Simulation summary

GaAlNP (Cm) | PET-MAD-S 1.6 (machine-learned potential) | volume per atom 15.0 Å³ per atom
NiAl$_{2}$ (C2/m), ε$_{biax}$ = -0.75% in the (001) plane | PBEsol | lattice parameter along the a axis 12.71 Å | b lattice parameter 2.815 Å | cell length c 4.470 Å | mass density 4.760 g/cm3 | average nearest-neighbor distance 2.467 Å | smallest first-neighbour distance of nickel 2.454 Å
NiCu (Cmmm) | PBE (remark: doubtful: it includes the strain energy of another functional's geometry) | energy relative to the CuPt-type phase 49.74 meV/atom
SnGeO4 (Cmmm), +1.5% uniaxial strain along [010] | PBE (remark: without LO-TO splitting) | ω$_{max}$(Γ) 728 1/cm
FeAsS (P2$_{1}$/c), [100]–[010] shear strain: +4.5% | PET-MAD-S 1.6 (machine-learned potential) | ΔE vs. the undeformed cell 10.78 meV/atom | shear stress 5.403 GPa
La2GeMoN4 (P-6m2) | PBEsol | calculated bandgap 0.00 eV
In$_{2}$S$_{3}$ (R$\bar{3}$m), [1$\bar{1}$00] axis strained uniaxially by +2% | PET-OMat-S+D3(BJ) (machine-learned potential) | ΔE vs. the undeformed cell 2.517 meV/atom | uniaxial stress σ (positive in tension) 1.812 GPa
InGa$_{2}$AlP$_{4}$ (Pm) | PET-OMAD-S (machine-learned potential) | ΔE$_{f}$ -0.37 eV/atom
Ca$_{2}$TiSnO$_{6}$ (R3m) | PBE | directionally averaged hole effective mass (harmonic mean) 1.256 m₀
TaNbO5 (Pm), at 6 GPa | PBE | volume per atom 13.7 Å³ per atom
MgGd$_{2}$Ge$_{2}$ (P4/mbm), [001] axis strained uniaxially by +1.5% | PBE | calculated bandgap 0.00 eV
InAlN2 (P3m1) | PBEsol | CBM effective mass 0.14 m₀
tetragonal BaTiO$_{3}$, under an applied pressure of 8 GPa | GW (G0W0 from PBE) | calculated smallest valence-to-conduction band gap at the same k-point 3.398 eV; vs experiment: BaTiO3 (tetragonal, P4mm) at ambient pressure: smallest direct gap = 3.05 eV (single crystal, 298 K, from k^2 extrapolation, optical absorption edge)
rutile HfO$_{2}$, [100] axis strained uniaxially by -3% | PBEsol | ΔE vs. the undeformed cell 4.765 meV/atom | uniaxial stress σ (positive in tension) -3.924 GPa
InGaSeTe (R3m) | PET-OMAD-S+D3(BJ) (machine-learned potential) (remark: without LO-TO splitting) | ω$_{max}$(Γ) 257 1/cm
In4Se3S (P3m1) | PBE+D3+SOC | calculated bandgap 0.53 eV
Cs$_{2}$LiLaF$_{6}$ (Fm$\bar{3}$m) | SevenNet-0 (machine-learned potential) | ΔE$_{f}$ -3.29 eV/atom
CdZnTe$_{2}$ (P$\bar{4}$m2), uniaxial strain ∥ [100]: -1.5%, transverse dimensions constant | bond-order (force field) | ΔE vs. the undeformed cell 1.356 meV/atom | uniaxial stress σ (positive in tension) -0.956 GPa
CSi$_{3}$ (P2$_{1}$/m) | PBE | DOS within ~0.4 eV of E$_{F}$ 0.209 states/eV per atom
LiLu4AlS8 (F-43m) | optB88-vdW | calculated smallest valence-to-conduction band gap at the same k-point 1.078 eV
NaAsF$_{4}$ (R$\bar{3}$m) | PBE | directionally averaged hole effective mass (harmonic mean) 3.617 m₀ | G$_{VRH}$ 18.12 GPa | E$_{VRH}$ 49.20 GPa | second-order elastic constant C$_{11}$ 93.56 GPa | second-order elastic constant C$_{12}$ 65.22 GPa
MnFe$_{6}$Co (P4/mmm), P4/mmm ordered phase, 100% dissimilar pairs | PBE | DOS within ~0.4 eV of E$_{F}$ 0.971 states/eV per atom | spin polarization near E$_{F}$ 26.96 % | largest on-site spin moment 2.373 Bohr magnetons | total energy with respect to the P4/mmm configuration with 0% unlike-atom pairs 7.146 meV/atom
greenockite (CdS), ε$_{biax}$ = +1% in the (10$\bar{1}$0) plane | SevenNet-l3i5+D3(BJ) (machine-learned potential) (remark: without LO-TO splitting) | ω$_{max}$(Γ) 283 1/cm; vs experiment: CdS (F-43m): highest zone-centre phonon = 246 cm⁻¹ (film, 4.1 nm, 100 K, in situ resonant Raman)
KCoO$_{2}$ (I$\bar{4}$), ε$_{biax}$ = +0.75% in the (001) plane | PBE | largest on-site spin moment 2.168 Bohr magnetons | ΔE vs. the undeformed cell 0.345 meV/atom | mean biaxial stress (tension positive) 0.564 GPa
antiperovskite Ca3PbO (Pm-3m), +2% uniaxial strain along [110] | PBEsol0 | calculated bandgap 0.39 eV
Cs$_{3}$LuI$_{3}$Br$_{3}$ (R3m), under an applied pressure of 1 GPa | HSE06@PBE | calculated smallest valence-to-conduction band gap at the same k-point 4.771 eV
FePd3 (P4/mmm) | EAM (force field) (remark: not the ground state) | wavenumber of the lowest-lying optical phonon at the Brillouin zone centre (negative if imaginary) 100.1 1/cm
face-centered cubic Ru | PW91 | DOS within ~0.2 eV of E$_{F}$ 1.124 states/eV per atom | mean Fermi speed 6.650 10⁵ m/s
B2AlN3 (P3m1) | MACE-MPA-0 (machine-learned potential) | ΔE$_{f}$ -0.95 eV/atom
L10 FePt (P4/mmm) | MEAM (force field) | wavenumber of the lowest-lying optical phonon at the Brillouin zone centre (negative if imaginary) 172.7 1/cm
Si$_{5}$CGe$_{4}$ (R3m), uniaxial strain ∥ [1$\bar{1}$00]: +3%, transverse dimensions constant | PBEsol | DOS within ~0.2 eV of E$_{F}$ 0.072 states/eV per atom | ΔE vs. the undeformed cell 7.578 meV/atom | uniaxial stress σ (positive in tension) 4.089 GPa
TiMo$_{3}$S$_{8}$ (P$\bar{6}$m2), ε$_{biax}$ = -1% in the (0001) plane | r²SCAN+D3(BJ) | volume per atom 17.8 Å³ per atom